Benchmark for C4H10Co2Cs2O12P4 (P21/c)

### Volume
| source | value | notes |
|---|---|---|
| r2SCAN+rVV10 | 12.08 Å³/atom | calculated |
| experiment | 12.36 Å³/atom | 293 K, diffraction |